| formula | symmetry | system | method | remark | result | experiment |
|---|---|---|---|---|---|---|
| rocksalt PaN | - | - | r2SCAN | - | lattice constant a 4.945 Å | a = 5.047 Å (NaCl type) |
| HgZn₂SeTe₂ | P3m1, #156 | (112̄0) surface, 6.4-Å-thick slab | PBE | - | electron affinity 3.39 eV | - |
| ScBAs₂ | Cm, #8 | neutral O in an interstitial position, 36-atom supercell, elemental reference states | PBEsol | doubtful: it includes the strain energy of another functional's geometry | formation energy -3.09 eV | - |
| Ga₂BiSe₄ | P4/nnc, #126 | neutral Cu in an interstitial position, 28-atom supercell, elemental reference states | LDA | - | formation energy 1.24 eV | - |
| HgZnSeSO₈ | Pm, #6 | - | SevenNet-l3i5 (machine-learned potential) | - | highest zone-centre vibration of the computed cell 1102 cm⁻¹ | - |
| Bi₂SbAsSe₃Te₃ | Pm, #6 | - | PET-OMat-S+D3(BJ) (machine-learned potential) | - | bulk modulus 39 GPa | - |
| delta3-MoN | - | neutral Mo monovacancy (site 1 of 2), 32-atom supercell, N-rich conditions | PBE | - | formation energy 0.17 eV | - |
| Cd₂Zn₈Te₅SSe₄ | Pm, #6 | - | PBE | - | calculated band gap 0.60 eV | - |
| η2-AlCu | - | Si atom occupying an Al lattice site (next to 6 Al and 6 Cu), 1 out of 15 | MACE-MPA-0 (machine-learned potential) | - | substitution energy 0.56 eV | - |
| TlIn2I3 | - | sheet | LDA | - | ionization energy 4.89 eV | - |
| InScAl₂O₆ | P2₁/c, #14 | - | PBEsol | - | volume 10.8 Å³ per atom | - |
| PtSeTe | P3m1, #156 | Sb atom occupying a Pt lattice site, 1 out of 9 | LDA | - | density of states within about 0.4 eV of the Fermi level 0.361 states/eV per atom | - |
| SrCaPBr | P4/mmm | - | HSE06 | - | calculated band gap 0.44 eV | - |
| zincblende ZnO | - | - | PBEsol | - | lattice constant a 4.551 Å; density 5.734 g/cm³; mean distance to the nearest neighbour 1.971 Å; shortest distance between two atoms 1.971 Å | a = 4.47 Å (zinc-blende); ZnO (P63mc): density = 5.67 g/cm³ (298 K) |
| MgTiO₃ | C2/m, #12 | neutral O monovacancy (4-fold site), 30-atom supercell, elemental reference states | PBEsol | - | formation energy 5.67 eV | - |
| Ge3N4 | I-43d | - | PBEsol | - | mean electronic relative permittivity 5.821 | - |
| TiTaC₂ | R3̄m, #166 | Mn atom occupying a Ti lattice site, 1 out of 7 | PBEsol | - | density of states within about 0.4 eV of the Fermi level 0.326 states/eV per atom; spin polarisation near the Fermi level -3.16 %; net spin moment of the cell 1.719 μB; largest spin moment on one atom 1.980 μB | - |
| Al₄PSbAs₂ | Cm, #8 | - | PBE+D3 | - | hole mass (harmonic mean over directions) 0.243 m_e; energy of mixing from Al4PAs3 and Al4PSb3 in the Cm structure 20.45 meV/atom | - |
| GeTe | - | sheet | r2SCAN | - | ionization energy 4.01 eV | - |
| Ge₂Si₃ | C2/m, #12 | (001) surface, H-terminated 5.3 Å slab | LDA | - | calculated band gap 2.10 eV | - |
| WSSe | Imm2, #44 | two-dimensional (2D) nanosheet, number of layers: 2 | rev-vdW-DF2 | - | cleavage energy 0.42 J/m² | - |
| Li₃PSeS₃ | Cm, #8 | - | PBE | - | density 2.261 g/cm³; mean distance to the nearest neighbour 2.233 Å; lattice constant a 8.048 Å; lattice constant b 8.042 Å; lattice constant c 6.488 Å; β of the conventional cell 127.5 ° | - |
| TaNbC | P3m1, #156 | neutral Ta monovacancy, 27-atom supercell, elemental reference states | PBEsol | - | formation energy 5.27 eV | - |
| Sb₂SeTe₂ | Pm, #6 | two-dimensional (2D) nanosheet, number of layers: 2 | HSE06@PBE | - | calculated band gap 0.59 eV | bulk Sb2SeTe2 (alloy, R-3m): band gap = 0.38 eV (4.2 K, infrared transmission) |